Calculated properties

| Formula | Space group | System | Method | Remark | Volume [Å³/atom] | experiment |
|---|---|---|---|---|---|---|
| CaAuBi intermetallic | P6_3mc | biaxially strained by +1.5% in the (0001) plane | PET-MAD-S 1.6 (machine-learned potential) | - | 27 | unstrained CaAuBi (F-43m): volume = 26.80 Å³/atom (diffraction) |
| T′-CuLa2O4 | - | biaxially strained by +1.6% in the (100) plane | MACE-MPA-0 (machine-learned potential) | - | 15 | unstrained CuLa2O4 (Cmce): volume = 13.63 Å³/atom (diffraction) |
| chromium nitride (Cr2N) | I4_1/amd | - | DFT-r2SCAN | - | 9 | Cr2N (P-31m): volume = 9.97 Å³/atom (diffraction) |
| CsGeO6Cl | P312 | - | MACE-MPA-0 (machine-learned potential) | - | 16 | - |
| YGa3N4 | Pmm2 | - | MS-B86bl | - | 13 | - |
| Y2AuIr | Fm-3m | - | PET-MAD-S 1.6 (machine-learned potential) | - | 21 | - |
| Si5Ge6C | Pm | - | PET-OMAD-S (machine-learned potential) | - | 19 | - |
| Mn6BSi2 | P-62m | FM | DFT-r2SCAN | - | 12 | - |
| manganese aluminum oxide (Mn7Al2O6) | C2/m | - | PET-OMat-S (machine-learned potential) | - | 15 | - |
| β-TiAl2O5 | - | biaxially strained by +1.2% in the (001) plane | DFT-r2SCAN | - | 10 | - |
| iridium gallium boride (Ir2GaB2) | I4/mmm | - | PET-OMAD-S (machine-learned potential) | - | 11 | - |
| SiC | P-4m2 | biaxially strained by +1% in the (001) plane | MS2 | - | 11 | unstrained SiC (R3m): volume = 10.33 Å³/atom (diffraction) |
| HgBi2 intermetallic | P-3m1 | - | DFT-HSE06 | doubtful: it relaxed to a cell whose proportions differ from the given one's by over 8% | 34 | - |
| Fe2CoPtNi2 intermetallic | P4mm | - | DFT-PBEsol | - | 12 | - |
| cadmium chromium aluminum oxide (Cd2CrAl3O8) | R-3m | - | DFT-HSE06 | - | 11 | - |
| gold silver antimonide (Au2AgSb) | P4/mmm | - | MS0 | - | 19 | - |